Calculated properties

chalcopyrite lithium gallium diselenide
functional: r2SCAN+rVV10
net magnetization: 0.00 Bohr magnetons per atom

TaTiAlO₆ (P4₂nm)
functional: hybrid DFT (HSE06)
theoretical smallest direct band-gap energy E_g,dir: 3.74 eV
crystal density: 6.33 g/cm³
energy above the lowest-energy combination of other phases: 37 meV atom⁻¹

CsAsF6 (R-3m)
functional: DFT (PBE)
volume: 19.2 Å3/atom

KSnAs (P-43m)
functional: DFT (r2SCAN)
heat of formation: -0.38 eV per atom

TcMnO₃ (R3c), transition: Néel
functional: r2SCAN+U+rVV10 fit to orders, Monte Carlo
antiferromagnetic ordering temperature T_N by total-energy mapping: 460 K

SrTe2 (I4/mcm)
functional: r2SCAN+rVV10
heat of formation: -1.35 eV per atom

Ag₂MgGd (Fm-3m)
functional: r2SCAN+rVV10
crystal density: 7.77 g/cm³
energy above the lowest-energy combination of other phases: -12 meV atom⁻¹
cohesive energy E_c: 3.35 eV per atom
density of states at the Fermi energy: 0.69 per eV per atom

AgAs₂O₆ (C2/m), double counting: following, kelvin: 600
functional: PBEsol+DMFT at 600 K, paramagnetic
paramagnetic DFT+DMFT gap: 2.0 eV
largest long-lived local moment along one axis in paramagnetic DMFT: 0.8 μ_B
largest equal-time local moment along one axis in DMFT: 0.90 μ_B

Rh₂CsP₂ (I4/mmm)
functional: r2SCAN+rVV10
crystal density: 6.09 g/cm³
energy above the lowest-energy combination of other phases: -110 meV atom⁻¹
cohesive energy E_c: 4.77 eV per atom
density of states at the Fermi energy: 0.26 per eV per atom

strontium disilicide (P4₃32)
functional: DFT (r2SCAN)
modulus of elasticity in shear: 35 GPa
E: 89 GPa

Rb2MnS2 (Ibam)
functional: DFT (PBE)
net magnetization: 0.00 Bohr magnetons per atom

NiAcLaO₄ (I4mm)
functional: r2SCAN+U+rVV10
volume: 13.9 Å3/atom

Ba2H2B2O5(OH)2 (C2)
functional: r2SCAN+rVV10
crystal density: 4.52 g/cm³
energy above the lowest-energy combination of other phases: 97 meV atom⁻¹
cohesive energy E_c: 5.27 eV per atom

GeSiP2N6 (C2/c)
functional: DFT (r2SCAN)
net magnetization: 0.00 Bohr magnetons per atom

LiNiCuSn (F-43m)
functional: DFT (r2SCAN)
heat of formation: -0.17 eV per atom

Pt₂HgI₆ (P-1)
functional: r2SCAN+rVV10
heat of formation: -0.19 eV per atom

Cs₂FeO₅P (Ama2)
functional: r2SCAN+U
heat of formation: -2.27 eV per atom

Re₂W₂ScB₅ (Cmcm)
functional: DFT (r2SCAN)
volume: 10.4 Å3/atom

Mo₃ScLiO₈ (P3m1)
functional: r2SCAN+U
heat of formation: -2.36 eV per atom

CaCo2O4 (Pnma)
functional: r2SCAN+U
modulus of elasticity in shear: 134 GPa
E: 332 GPa

Mo₂CH (P-3m1)
functional: DFT (r2SCAN)
volume: 9.7 Å3/atom

K2PtH4 (P42/mnm)
functional: DFT (r2SCAN)
crystal density: 3.64 g/cm³
energy above the lowest-energy combination of other phases: -37 meV atom⁻¹
cohesive energy E_c: 2.88 eV per atom

MnKP (P4/nmm)
functional: DFT (r2SCAN)
highest magnetic moment on any atom: 3.91 μ_B
spontaneous magnetization: 0.00 T
energy of the lowest non-ferromagnetic order relative to the ferromagnetic state: -456 meV per magnetic atom
expt.: ordered moment 3.96 μB (powder, for Mn, 12 K, neutron diffraction)

Cs4V2O7 (C2/m)
functional: DFT (r2SCAN)
crystal density: 4.37 g/cm³
cohesive energy E_c: 4.93 eV per atom